We ran r2SCAN meta-GGA on In7 Mg4 Sn1 in P-1 and found that its V/N is 24.1 Å3/atom.
We ran r2SCAN meta-GGA on Mo1 Zn1 Zr6 in I4/mmm and found that its V/N is 20.9 Å3/atom.
When Ag2 Te4 Th1 Tl2 in C2/m is calculated with r2SCAN+rVV10, the V/N is 31.5 Å3/atom.
We ran r2SCAN meta-GGA on Sr3Y2UN6 in C2/m and found that its V/N is 16.2 Å3/atom.
We ran r2SCAN meta-GGA on Au1 P1 Sr5 in P21/m and found that its V/N is 42.4 Å3/atom.
When As2 Ba1 Ni1 in Cmcm is calculated with r2SCAN meta-GGA, the V/N is 21.6 Å3/atom.
When K1 Li1 Pa1 S3 in P21/m is calculated with r2SCAN+rVV10, the V/N is 25.7 Å3/atom.
When UO2(H2AsO4)2·H2O in C2/c is calculated with r2SCAN+rVV10, the V/N is 10.4 Å3/atom.
We ran r2SCAN meta-GGA on Ga3 Ge1 Pd4 in R3 and found that its V/N is 14.9 Å3/atom.
We ran r2SCAN meta-GGA on lithium gadolinium tungstate in P2/c and found that its V/N is 12.4 Å3/atom.
We ran r2SCAN meta-GGA on Co4 Ga3 Mg1 in R-3m and found that its V/N is 12.1 Å3/atom.
We ran r2SCAN meta-GGA on P6 Rh7 Sr4 in Im-3m and found that its V/N is 17.8 Å3/atom.
We ran r2SCAN+U on In1 O6 V2 in C2 and found that its V/N is 10.8 Å3/atom.
We ran r2SCAN+rVV10 on C12H11ClN4O4 in P-1 and found that its V/N is 9.8 Å3/atom.
When Bi2 Sc1 Ti2 Zr1 in I4mm is calculated with r2SCAN meta-GGA, the V/N is 22.1 Å3/atom.
We ran r2SCAN+U on Ag1 Cl6 Mo1 Na1 in P-31c and found that its V/N is 24.4 Å3/atom.
When EuBO3 in P-1 is calculated with r2SCAN meta-GGA, the V/N is 11.8 Å3/atom. Measurements on it find a volume of 11.64 Å³/atom (diffraction).
We ran r2SCAN+rVV10 on Bi3 Br4 Eu1 O4 in P4mm and found that its V/N is 20.7 Å3/atom.
When B1 Ga2 Ni2 Y1 in P4/mmm is calculated with r2SCAN meta-GGA, the V/N is 14.1 Å3/atom.
When Y4Mn7Ge6 in Im-3m is calculated with r2SCAN meta-GGA, the V/N is 18.2 Å3/atom.
When Au1 O2 Sr1 in Pmma is calculated with r2SCAN meta-GGA, the V/N is 15.5 Å3/atom.
We ran r2SCAN meta-GGA on CuAu4Al2 in R-3m and found that its V/N is 16.4 Å3/atom.
When Cu6 Ga6 Mg1 in Immm is calculated with r2SCAN meta-GGA, the V/N is 14.1 Å3/atom.
When Bi1 Cu1 Hf1 in Pmma is calculated with r2SCAN+rVV10, the V/N is 22.4 Å3/atom.